Simulation summary

[r2SCAN+rVV10] potassium barium sulfide K₂Ba₄S₅ in P3̄m1: density = 3.68 g/cm³, energy above competing phases = 34 meV/atom, cohesive energy = 4.47 eV/atom
[r2SCAN+rVV10] HgAgSBr in P4/mmm: calculated band gap = 1.39 eV
[DFT-PBE] BaGeP₂ in I4̄2d, non-spin-polarized: formation energy = -0.60 eV per atom
[DFT-r2SCAN] cobalt zinc germanide CoZnGe in Pnma: calculated band gap = 0.00 eV
[DFT-r2SCAN] MgHAsO₄ in Pm: density = 4.52 g/cm³, energy above competing phases = 107 meV/atom, cohesive energy = 4.35 eV/atom
[DFT-r2SCAN] iodide of Millon's base (Hg₂NI) (remark: the crystal is unstable): energy given off on taking up O2 = 4.64 eV per molecule
[DFT-PBE] scandium cobalt boride ScCo₄B₄ in P4₂/nmc: magnetic moment = 0.00 μB per atom
[DFT-r2SCAN] potassium palladium phosphide K₂PdP₂ in Cmcm: density = 3.33 g/cm³, energy above competing phases = 207 meV/atom, cohesive energy = 2.95 eV/atom, states at Fermi level = 0.54 per eV per atom; vs expt.: density = 3.142 g/cm³ (K2PdAs2 type, X-ray)
[DFT-r2SCAN] YGeAs in P3m1: formation energy = -0.92 eV per atom
[r2SCAN+U+rVV10] tungsten(III) fluoride in Fd3̄m: formation energy = -2.44 eV per atom
[DFT (LDA)] Li2MnO2 in P-3m1, compare: mixture: volume in LDA = 8.54 Å³ per atom, formation energy in LDA = -1.716 eV per atom, largest moment on an atom in LDA = 3.94 μB; vs expt.: volume = 9.38 Å³/atom (diffraction)
[DFT-r2SCAN] InSiI₅ in P2₁/m: magnetic moment = 0.00 μB per atom
[DFT-PBE] yttrium copper telluride YCuTe₂ in P3m1: magnetic moment = 0.00 μB per atom
[the learned potential PET-OMATPES, at its own relaxed structure and not DFT's] strontium manganese nickel antimonide Sr₂Mn₂NiSb₄ in P4mm: volume in a learned potential, at its own relaxed structure = 25.64 Å³ per atom, formation energy in a learned potential, at its own relaxed structures = -0.662 eV per atom, energy above rivals in a learned potential, at its own relaxed structures = 65 meV per atom
[r2SCAN+rVV10] CaHSI in P6₃mc: magnetic moment = 0.00 μB per atom
[DFT-r2SCAN] calcium diazide in P1̄: volume = 18.0 Å³ per atom
[DFT-PBE] 2H-barium manganese trioxide in P6₃/mmc: volume = 13.8 Å³ per atom; vs expt.: volume = 13.54 Å³/atom (diffraction)
[r2SCANh] KAs₃O₄Cl₂ in P1: formation energy = -1.34 eV per atom
[DFT-r2SCAN] Ba2FeTiO6 in I4/mmm: density = 6.19 g/cm³, cohesive energy = 5.82 eV/atom
[r2SCAN+rVV10] NbOBr₂Cl in C2: density = 4.01 g/cm³, energy above competing phases = -1 meV/atom, cohesive energy = 4.48 eV/atom
[DFT-PBE] tantalum rhenium oxide Ta₂Re₃O₁₅ in R3̄m: density = 6.84 g/cm³, energy above competing phases = 14 meV/atom, cohesive energy = 6.35 eV/atom, states at Fermi level = 0.15 per eV per atom
[DFT-r2SCAN] manganese cobalt boride MnCo₂B in I4̄: largest atomic moment = 2.98 μB, magnetisation = 1.81 T, size of the spin polarisation at Fermi level = 38 %, lead of parallel spins over the best other order = 22.3 meV per magnetic atom
[r2SCAN+rVV10] sodium zirconium selenide Na₂ZrSe₃ in C2/m: calculated band gap = 1.63 eV
[DFT-r2SCAN] Hf4CoBi2 in I4/mcm: calculated band gap = 0.00 eV
[DFT-r2SCAN] silver rhodium oxide Ag₃Rh₄O₈ in R3̄m: formation energy = -0.71 eV per atom
[DFT-r2SCAN] GaSi3P in Cc: density = 3.06 g/cm³, energy above competing phases = 102 meV/atom, cohesive energy = 4.15 eV/atom
[DFT-HSE06] batisite (Ti₂BaNa₂Si₄O₁₄) in Ima2: calculated band gap = 5.33 eV
[DFT-PBE] iridium cadmium boride Ir₂CdB₂ in Fddd: density = 12.16 g/cm³, energy above competing phases = -21 meV/atom, cohesive energy = 5.78 eV/atom, states at Fermi level = 0.14 per eV per atom
[DFT-r2SCAN] manganese iron silicide Mn₉Fe₄Si₃ in P4̄3m: formation energy = -0.12 eV per atom
[r2SCAN+rVV10] ZnCePO in R3̄m: density = 5.91 g/cm³, energy above competing phases = -77 meV/atom, cohesive energy = 5.16 eV/atom
[DFT-r2SCAN] sodium manganese titanium fluoride NaMnTiF₆ in P4₂nm: calculated least direct gap = 1.07 eV
[DFT-HSE06] lutetium zirconium oxide Lu₂Zr₃O₉ in C2: calculated least direct gap = 5.75 eV